Computed values

## CrTiO4 (Pmn21)
r²SCAN results
volume per atom: 9.9 Å³ per atom

## Cd3MgSe4 (#121)
r²SCAN+rVV10 results
decomposition energy for Se(s) loss: 1.43 eV per Se atom
first-step mass loss due to Se release: 35.0 %

## double perovskite Ba2O6SbY
r²SCAN results
electronic dielectric permittivity εel (r2SCAN meta-GGA): 3.95

## FeGa2 (#139), no spin
r²SCAN results
crystallographic density Dx: 7.27 g cm⁻³
E_coh: 3.27 eV/atom
DOS at EF: 0.935 per eV per atom

## Co2Ni4Sn3Ti3 (#164)
r²SCAN results
largest local moment: 1.50 Bohr magnetons
spontaneous magnetization: 0.00 T
magnitude of the spin polarisation of the Fermi-level density of states: 0.0 %
min(E_non-FM) − EFM: -16 meV per magnetic atom

## Co2HfNi3 (#160), double counting: fixed, kelvin: 600
PBEsol+DMFT at 600 K with a fixed double counting results
percentage of magnetic-ion-derived states at the poorer edge of the DMFT gap Eg, reported as 0 if Eg is zero or set by a wide band: 0.0 %
mean persistent Co moment (DMFT): 1.0 Bohr magnetons

## AgNa2S4Sb (#111)
r²SCAN results
E_form: -0.64 eV/atom

## BrCl (#63)
rev-vdW-DF2 results
crystallographic density Dx: 3.35 g cm⁻³
E_hull (compound itself excluded from the hull): -14 meV/atom

## BaN2 (I4/mmm)
r²SCAN results
E_form: -0.68 eV/atom
measured: BaN2 (C2/c): formation enthalpy -172 kJ/mol

## palmierite-type Ba3Nb2O8 (#166)
r²SCAN+rVV10 results
volume per atom: 17.1 Å³ per atom
measured: volume 17.29 Å³/atom (diffraction)

## Cl3Zr (#63)
r²SCAN+D4 results
volume per atom: 24.8 Å³ per atom
measured: Cl3Zr (C2/m): volume 40.84 Å³/atom (diffraction)

## HLaO4Ti (#39)
r²SCAN+rVV10 results
calculated direct band gap: 2.87 eV

## Cu2GdMg5 (#71)
r²SCAN results
net magnetization: 0.00 μB per atom

## Lu4O9Sr3 (#12)
r²SCANh results
net magnetization: 0.00 μB per atom

## As2BaPd2 (#123)
r²SCAN results
net magnetization: 0.00 μB per atom

## F6MgSn2 (#146)
r²SCAN results
electronic dielectric permittivity εel (r2SCAN meta-GGA): 2.79

## Au5Cs4Na (#38)
r²SCAN results
crystallographic density Dx: 7.08 g cm⁻³
E_hull (compound itself excluded from the hull): 68 meV/atom
E_coh: 2.38 eV/atom

## Eu2PdRh (#38)
GGA-PBE results
crystallographic density Dx: 8.87 g cm⁻³
E_hull (compound itself excluded from the hull): 53 meV/atom
E_coh: 3.86 eV/atom
DOS at EF: 2.51 per eV per atom

## Cl6OsTl (#216)
r²SCAN results
volume per atom: 29.5 Å³ per atom

## CsPRu (#129)
r²SCAN+rVV10 results
volume per atom: 32.5 Å³ per atom

## PdRhSbSc (#216)
r²SCAN results
E_form: -0.82 eV/atom

## LiO3Sb (#148)
HSE results
E_form: -1.69 eV/atom

## (001) HfIr2SbSn2 surface (#115)
r²SCAN results
E_surf: 1.44 J m⁻²

## Mn3Co3B2C (P-6)
r²SCAN results
largest local moment: 3.07 Bohr magnetons
spontaneous magnetization: 1.77 T
magnitude of the spin polarisation of the Fermi-level density of states: 59 %
min(E_non-FM) − EFM: 99 meV per magnetic atom

## As2CsIn3Te2 (#119)
HSE results
calculated direct band gap: 0.95 eV

## LaO3Tl (#11)
r²SCAN results
remark: the crystal is unstable
ΔE for O2 release: 0.90 eV per molecule

## RhTi6Zn (#200)
GGA-PBE results
crystallographic density Dx: 5.90 g cm⁻³
E_coh: 5.07 eV/atom
DOS at EF: 1.61 per eV per atom

## HgC2H6 (Pnnm)
r²SCAN+D4 results
E_form: -0.04 eV/atom

## Ba2NCl (R-3m)
HSEsol results
calculated bandgap energy: 1.77 eV

## gamma-FeO(OH) (Cmc21)
GGA-PBE results
volume per atom: 9.4 Å³ per atom
measured: volume 9.32 Å³/atom (diffraction)

## BaBiS4Sr (#8)
r²SCAN+rVV10 results
net magnetization: 0.00 μB per atom

## BNi3Sc (#221)
r²SCAN results
volume per atom: 11.7 Å³ per atom